DFT results

We ran r2SCAN on MgZr<sub>4</sub>Rh [P4/mmm] and found that its formation energy is -0.3 eV/atom.
We ran r2SCAN on Sc2BiSe [R-3m] and found that its scandium 3d occupation number per atom is 1.9, its band center ε_3d − E<sub>F</sub> of occupied Sc states is -2.72 eV, its bismuth 6s occupation number per atom is 1.7, its band center ε_6s − E<sub>F</sub> of occupied Bi states is -11.40 eV, its bismuth 6p occupation number per atom is 4.0 and its band center ε_6p − E<sub>F</sub> of occupied Bi states is -2.80 eV.
We ran r2SCAN+rVV10 on C14H6S4 [C2/c] and found that its average Bader volume of C is 10.4 Å3, its average Bader volume of H is 6.8 Å3 and its average Bader volume of S is 25.9 Å3.
When MgPtZn<sub>2</sub> [I4/mmm] is calculated with r2SCAN, the D(E<sub>F</sub>) is 0.22 per eV per atom.
We ran r2SCAN on Ti<sub>5</sub>NbGa<sub>3</sub> [P6<sub>3</sub>/mcm] and found that its average Bader volume of Ti is 12.5 Å3, its average Bader volume of Nb is 17.9 Å3 and its average Bader volume of Ga is 21.6 Å3.
We ran r2SCAN+rVV10 on WSe<sub>2</sub> [P-6m2] and found that its m* of holes parallel to the (001) plane is 0.87 m0 and its c-axis hole effective mass is 1.7 m0. Measurements on WSe2 (2H (Bernal-stacked) bilayer, P63/mmc) find a hole mass of 0.38 m_e (few layers, 2 layers, scanning SET compressibility).
When Ag(VO)<sub>2</sub>(PO<sub>4</sub>)<sub>2</sub> [P2<sub>1</sub>/c] is calculated with r2SCAN+U, the bulk/shear modulus ratio is 2.20, the longitudinal sound velocity is 5.78 km s⁻¹, the shear wave velocity is 3.08 km s⁻¹, the mean sound velocity v<sub>m</sub> is 3.44 km s⁻¹, the θ<sub>D</sub> is 447 K and the minimal lattice thermal conductivity (k<sub>min</sub>) is 1.3 W/(m·K).
We ran HSE06 on NaLiTlF<sub>5</sub> [C2/c] and found that its calculated minimum direct band gap is 5.22 eV, its calculated E<sub>gap</sub> with SO coupling is 5.13 eV and its calculated lowest direct energy gap with spin–orbit effects is 5.20 eV.
We ran HSE06 on C<sub>8</sub>H<sub>16</sub>Br<sub>2</sub>S<sub>2</sub>Se [C2/c] and found that its calculated band-gap energy is 3.1 eV.
We ran r2SCAN on Hf2GeSb3 [P-4m2] and found that its antimony 5s occupation number per atom is 1.5, its band center ε_5s − E<sub>F</sub> of occupied Sb states is -9.60 eV, its antimony 5p occupation number per atom is 3.4 and its band center ε_5p − E<sub>F</sub> of occupied Sb states is -3.20 eV.
When Th<sub>6</sub>PSe<sub>3</sub>S<sub>2</sub> [C2/m] is calculated with r2SCAN+rVV10, the interband part of Im ε(ω) at a photon energy of 3 eV is 2.8 and the interband part of Im ε(ω) at a photon energy of 5 eV is 6.4.
When Li<sub>2</sub>GaAlTe<sub>4</sub> [I-4] is calculated with r2SCAN+rVV10 shifted to the HSE06 gap, the zero-frequency electronic refractive index is 2.50, the high-frequency relative permittivity is 6.26, the refractive index at a wavelength of 589 nm is 2.72, the Δn (long-wavelength limit) is 0.019, the birefringence at 589 nm is 0.046 and the direct optical absorption onset E<sub>onset</sub> at 1 μm⁻¹ is 2.99 eV.
When BaSrS2 [P4/mmm] is calculated with HSE06, the calculated band-gap energy is 3.2 eV.
We ran r2SCAN+U on LaFeO<sub>2</sub>(O<sub>2</sub>) [P-1] and found that its C<sub>24</sub> is -6.1 GPa, its C<sub>25</sub> is 7.5 GPa, its C<sub>26</sub> is 2.5 GPa, its C<sub>34</sub> is -28.3 GPa, its C<sub>35</sub> is 19.7 GPa and its C<sub>36</sub> is 3.0 GPa.
We ran r2SCAN+rVV10 on Cs<sub>2</sub>Hg<sub>3</sub>Se<sub>4</sub> [Ibam] and found that its formation energy is -0.8 eV/atom.
When La<sub>2</sub>Mn<sub>3</sub>FeGe<sub>4</sub> [P-4m2] is calculated with r2SCAN, the PDOS(E<sub>F</sub>) of lanthanum 5d orbitals per eV per atom of La is 0.47, the PDOS(E<sub>F</sub>) of lanthanum 4f orbitals per eV per atom of La is 0.046, the PDOS(E<sub>F</sub>) of manganese 3d orbitals per eV per atom of Mn is 0.30, the PDOS(E<sub>F</sub>) of iron 3d orbitals per eV per atom of Fe is 0.68, the PDOS(E<sub>F</sub>) of germanium 4s orbitals per eV per atom of Ge is 0.014 and the PDOS(E<sub>F</sub>) of germanium 4p orbitals per eV per atom of Ge is 0.12.
We ran r2SCAN on CaTiWO6 [P-31c] and found that its NN W–O separation is 1.92 Å, its NN Ti–O separation is 1.96 Å and its NN Ca–O separation is 2.39 Å.
When LaIrCN [P4/nmm] is calculated with r2SCAN, the PDOS(E<sub>F</sub>) of lanthanum 5d orbitals per eV per atom of La is 0.39, the PDOS(E<sub>F</sub>) of lanthanum 4f orbitals per eV per atom of La is 0.097, the PDOS(E<sub>F</sub>) of iridium 5d orbitals per eV per atom of Ir is 0.30, the PDOS(E<sub>F</sub>) of carbon 2p orbitals per eV per atom of C is 0.10 and the PDOS(E<sub>F</sub>) of nitrogen 2p orbitals per eV per atom of N is 0.070.
When Ca<sub>2</sub>MgAg<sub>4</sub>Zn<sub>3</sub> [P-4m2] is calculated with r2SCAN, the Mg NQCC (absolute value) is 1.40 MHz and the highest-frequency Mg NQR line is 0.421 MHz.
We ran r2SCAN on SmCuSi [P63/mmc] and found that its L* value is 69, its CIE a* is 13, its b* value is 12 and its C* value in CIELAB color space is 18.
We ran r2SCAN on Gd<sub>3</sub>GaO [Pm-3m] and found that its formation energy is -1.5 eV/atom.
We ran r2SCAN on LaY<sub>2</sub>Ag<sub>2</sub>Al<sub>7</sub> [R-3m] and found that its unscreened free-electron (Drude) plasma energy is 3.69 eV, its unscreened plasma energy (minimum over polarisation directions) is 3.33 eV, its lowest plasmon energy is 13.55 eV, its plasmonic figure of merit −ε′/ε″ at 633 nm is 0.00, its solar-weighted absorptance of an optically thick sample is 42 % and its daylight transmittance of a 10 nm film is 17 %.
When Ta<sub>3</sub>RhAl<sub>2</sub>C [Fd-3m] is calculated with r2SCAN, the average Bader volume of Ta is 14.9 Å3, the average Bader volume of Rh is 27.3 Å3, the average Bader volume of Al is 8.2 Å3 and the average Bader volume of C is 11.4 Å3.
We ran r2SCAN on double perovskite Ba<sub>2</sub>DyTaO<sub>6</sub> [Fm-3m] and found that its formation energy is -3.5 eV/atom.
When La<sub>2</sub>IrTe [R-3m] is calculated with r2SCAN+rVV10, the interband part of Im ε(ω) at a photon energy of 0.5 eV is 2.5, the interband part of Im ε(ω) at a photon energy of 0.75 eV is 4.4, the interband part of Im ε(ω) at a photon energy of 1 eV is 6.1, the interband part of Im ε(ω) at a photon energy of 1.25 eV is 6.8, the interband part of Im ε(ω) at a photon energy of 1.5 eV is 6.4 and the interband part of Im ε(ω) at a photon energy of 2 eV is 8.6.
We ran r2SCAN+rVV10 on K<sub>5</sub>PtAuO<sub>2</sub> [P4/mmm] and found that its formation energy is -0.8 eV/atom.
When Ba<sub>2</sub>Pt<sub>6</sub>AlSi [R-3m] is calculated with r2SCAN, the reflectance at a wavelength of 450 nm is 53 %, the reflectance at a wavelength of 550 nm is 51 %, the reflectance at a wavelength of 633 nm is 50 % and the reflectance at a wavelength of 650 nm is 51 %.
We ran r2SCAN on Y<sub>5</sub>Ni<sub>19</sub> [R-3m] and found that its average Bader volume of Y is 14.2 Å3 and its average Bader volume of Ni is 13.5 Å3.
We ran r2SCAN on HfTa2Rh5 [Pbam] and found that its reflectance at a wavelength of 450 nm is 55 %, its reflectance at a wavelength of 550 nm is 54 %, its reflectance at a wavelength of 633 nm is 56 % and its reflectance at a wavelength of 650 nm is 56 %.
When Y(OH)<sub>2</sub>I [P2<sub>1</sub>/m] is calculated with r2SCAN+rVV10, the C<sub>44</sub> is 24.2 GPa, the C<sub>55</sub> is 17.9 GPa, the C<sub>66</sub> is 40.3 GPa, the C<sub>15</sub> is -17.4 GPa, the C<sub>25</sub> is 2.5 GPa and the C<sub>35</sub> is -5.9 GPa.
We ran r2SCAN on Ca<sub>2</sub>AgGa [Fm-3m] and found that its PDOS(E<sub>F</sub>) of calcium 3d orbitals per eV per atom of Ca is 0.42, its PDOS(E<sub>F</sub>) of silver 4d orbitals per eV per atom of Ag is 0.071, its PDOS(E<sub>F</sub>) of gallium 4s orbitals per eV per atom of Ga is 0.014 and its PDOS(E<sub>F</sub>) of gallium 4p orbitals per eV per atom of Ga is 1.16.
We ran r2SCAN+rVV10 on (NO<sub>2</sub>)SbF<sub>6</sub> [Cmmm] and found that its antimony 5s occupation number per atom is 0.6, its VBM-referenced center of mass of the occupied Sb 5s partial DOS is -6.49 eV, its antimony 5p occupation number per atom is 0.8, its VBM-referenced center of mass of the occupied Sb 5p partial DOS is -3.40 eV, its nitrogen 2p occupation number per atom is 2.2 and its VBM-referenced center of mass of the occupied N 2p partial DOS is -9.32 eV.